Simulation summary

Q: What does HSE06 hybrid DFT give for In4TeSe5 [No. 1]?
A: The calculated bandgap energy is 1.51 eV.

Q: What does HSE06 hybrid DFT give for Na2HgSiTe4 [No. 121]?
A: The calculated bandgap energy is 0.85 eV.

Q: What does HSE06 hybrid DFT give for Ac2Te3Cl [No. 14]?
A: The calculated bandgap energy is 0.40 eV.

Task: estimate the r2SCAN+rVV10 result for In3SCl [No. 161].
Answer: calculated bandgap energy 0.89 eV

Task: estimate the HSE06 hybrid DFT result for Na4Al3Ge3O12I [No. 218].
Answer: calculated bandgap energy 4.85 eV

Task: estimate the r2SCAN meta-GGA result for Li8B18O [P-3m1].
Answer: calculated bandgap energy 1.22 eV

Task: estimate the HSE06 hybrid DFT result for YBr3(ClO2)2 [No. 2].
Answer: calculated bandgap energy 2.50 eV

Task: estimate the DD-r2SCANH with spin-orbit coupling result for CsGaI4 [No. 23].
Answer: calculated bandgap energy 4.53 eV

Q: What does HSE06 hybrid DFT give for NaBiTi2O6 [No. 7]?
A: The calculated bandgap energy is 3.74 eV.
When NaBiTi2O6 (alloy, R3c) is measured, the band gap is 3.26 eV (diffuse reflectance).

Task: estimate the r2SCAN meta-GGA result for UOs2 [No. 227].
Answer: calculated bandgap energy 0.00 eV

Q: What does HSE06+D3 give for LiOCN [No. 160]?
A: The calculated bandgap energy is 6.39 eV.

Task: estimate the r2SCAN meta-GGA result for CaTi2S4 [P-1].
Answer: calculated bandgap energy 0.00 eV

Task: estimate the r2SCAN meta-GGA result for Ba2PtH2O2 [No. 139].
Answer: calculated bandgap energy 0.00 eV

Task: estimate the HSE06 hybrid DFT result for LiGa2AsSe2 [No. 119].
Answer: calculated bandgap energy 1.76 eV

Q: What does DD-r2SCANH with spin-orbit coupling give for K2NbO3Cl [No. 39]?
A: The calculated bandgap energy is 4.72 eV.

Task: estimate the DFT (PBEsol) result for Nb4TcSb [No. 156].
Answer: calculated bandgap energy 0.00 eV

Task: estimate the HSE06 hybrid DFT result for Ga2Sb2Te5 [P-3m1].
Answer: calculated bandgap energy 0.55 eV

Task: estimate the HSE06 hybrid DFT result for BiCuO2 [No. 166].
Answer: calculated bandgap energy 1.72 eV

Q: What does DD-r2SCANH give for Sc(CN2)F [No. 47]?
A: The calculated bandgap energy is 5.32 eV.

Q: What does HSE06 hybrid DFT give for SrMgGe2O6 [No. 12]?
A: The calculated bandgap energy is 5.47 eV.

Task: estimate the HSE06 hybrid DFT result for K2CuNbSe4 [Fddd].
Answer: calculated bandgap energy 2.51 eV

Q: What does r2SCAN+rVV10 give for La3MgCl3 [No. 221]?
A: The calculated bandgap energy is 0.00 eV.

Q: What does DD-r2SCANH with spin-orbit coupling give for CsClF2 [No. 166]?
A: The calculated bandgap energy is 8.53 eV.

Q: What does HSE06 hybrid DFT give for Sb4O5Br2 [P21/c]?
A: The calculated bandgap energy is 3.15 eV.
As measured, it has a band gap of 3.4 eV (powder, UV-vis absorption edge).

Q: What does HSE06 hybrid DFT give for LiInCl4 [No. 13]?
A: The calculated bandgap energy is 4.43 eV.

Q: What does HSE06 hybrid DFT give for KTi3TaO9 [No. 31]?
A: The calculated bandgap energy is 4.49 eV.

Q: What does HSE06 hybrid DFT give for KLiTiO3 [No. 15]?
A: The calculated bandgap energy is 5.26 eV.

Q: What does r2SCAN meta-GGA give for Ba2NiPtN2 [P42/mnm]?
A: The calculated bandgap energy is 0.00 eV.

Q: What does HSE06 hybrid DFT give for fergusonite YNbO4 [C2/c]?
A: The calculated bandgap energy is 5.28 eV.
In experiments on YNbO4 (C2/c), the band gap is 4.55 eV (monoclinic fergusonite, powder, UV-vis diffuse reflectance).

Task: estimate the HSE06 hybrid DFT result for Cs2KWO3F3 [No. 160].
Answer: calculated bandgap energy 6.14 eV

Task: estimate the DD-RSH-CAM with spin-orbit coupling result for AgZn2InSe4 [I-42m].
Answer: calculated bandgap energy 1.86 eV

Q: What does HSE06+D3 give for Lu2CBr2 [R-3m]?
A: The calculated bandgap energy is 1.58 eV.